Au2SrSnCl6 [R-3] by rev-vdW-DF2 → formation energy -1.10 eV per atom
BaZrAs2O8 [P-3m1] by mBJ → hole mass (harmonic mean over directions) 2.551 m_e
4H-SiC [P63mc], -0.5% biaxial strain in the (11-20) plane by PBEsol (remark: without LO-TO splitting) → highest zone-center phonon 918 cm⁻¹; vs observed: unstrained SiC (3-layer polytype, F-43m): highest zone-centre phonon = 795 cm⁻¹ (Raman)
ZrTe2S6 [C2/m], (001) plane strained biaxially by -3%, remaining dimensions unchanged by r2SCAN0 → calculated smallest direct gap 1.999 eV
gamma′-TiCo3 by LDA (remark: doubtful) → lowest optical phonon at the zone centre (negative if imaginary) 210.0 cm⁻¹
FeAsF6 [R-3] by MACE-MPA-0 (machine-learned potential) (remark: not the ground state; doubtful: it relaxed to a cell whose proportions differ from the given one's by over 8%) → shear modulus (Hill average) 39.59 GPa, Young's modulus (Hill average) 100.9 GPa, elastic constant C11 125.5 GPa, elastic constant C12 38.38 GPa, elastic constant C13 60.09 GPa, elastic constant C33 103.9 GPa
NaIn3P2Te2 [P-4m2] by HSE06 (remark: without LO-TO splitting) → highest zone-center phonon 314 cm⁻¹
Sc2O3 [R-3] by PBEsol (remark: without LO-TO splitting) → highest zone-center phonon 647 cm⁻¹; vs observed: Sc2O3 (Ia-3): highest zone-centre phonon = 669 cm⁻¹ (powder, Raman)
MgYCuP2 [P3m1] by HSE06 → calculated smallest direct gap 1.948 eV, hole mass (harmonic mean over directions) 0.261 m_e
LaNbS4 [I41/a] by PBEsol (remark: doubtful: the cell is unstable against strain in DFT) → elastic constant C11 91.08 GPa, elastic constant C12 55.23 GPa, elastic constant C13 45.65 GPa, elastic constant C33 77.21 GPa, elastic constant C44 10.71 GPa
rhombohedral BaTiO3 [R3m], +0.75% uniaxial strain along [11-20] by r2SCAN → lattice constant c 6.991 Å, density 5.928 g/cm³, mean distance to the nearest neighbour 2.051 Å, shortest distance from O to its first shell of neighbours 1.860 Å, longest distance from O to its first shell of neighbours 2.199 Å, mean transverse strain -0.219 %; vs observed: unstrained BaTiO3 (R3m): a = 5.657, c = 6.957 Å (diffraction); unstrained BaTiO3 (phase not stated): density = 6.02 g/cm³ (with 0.45 wt% Fe2O3)
BiS2 [C2/m] by rVV10 → calculated band gap 0.97 eV; vs observed: band gap = 1.1 eV (monoclinic high-pressure phase, powder, UV-Vis-NIR spectroscopy)
Cd7S2Se3Te2 [R3m] by PBEsol → shear modulus (Hill average) 14.97 GPa, Young's modulus (Hill average) 40.83 GPa, elastic constant C11 74.10 GPa, elastic constant C12 39.36 GPa, elastic constant C13 35.32 GPa, elastic constant C33 80.88 GPa
Ba2Au [P-3m1], sheared by +1.5% between the [11-20] and [0001] axes by HSE06 → lowest optical phonon at the zone centre (negative if imaginary) 56.61 cm⁻¹
ordered InSe0.5S0.5 [P2/m] by PBEsol (remark: doubtful: it relaxed to a cell whose proportions differ from the given one's by over 8%) → lowest optical phonon at the zone centre (negative if imaginary) 34.91 cm⁻¹, mean electronic relative permittivity 12.44, long-wavelength refractive index (mean over directions) 3.527
Ga2Al2N3Sb [Cmm2] by revTPSS → density of states within about 0.2 eV of the Fermi level 0.310 states/eV per atom